cubic GdPd3S4 (#223) by DFT (r2SCAN) -> maximum on-site magnetic moment 6.96 Bohr magnetons, magnetization 0.53 T, Fermi-level spin polarization magnitude 12 %, energy of the lowest non-ferromagnetic order relative to the ferromagnetic state 1 meV per magnetic atom
double perovskite Ba2ScNbO6 (Fm-3m) by r²SCANh -> theoretical band-gap energy 4.07 eV
Ru2P2O7 (P-31m) by DFT (r2SCAN) -> ΔHf -1.47 eV atom⁻¹
Ce2RuZn4 (P4/nmm) by DFT (PBE) -> average volume per atom 19.2 Å³/atom
hexagonal MgMn6Ge6 (#191) by DFT (PBE) -> net magnetization 0.93 μB per atom; vs measured: saturation moment per atom = 0.9385 μB (polycrystal, in a saturating field, 5 K, magnetisation at 9 T)
monoclinic LaScNi4B4 (#5) by DFT (PBE) -> ΔHf -0.48 eV atom⁻¹
LiNbO3-type FeScO3 (R3c) by DFT (r2SCAN) -> average volume per atom 10.8 Å³/atom
MgSn(CO3)2 (R-3) by DFT (r2SCAN) -> net magnetization 0.00 μB per atom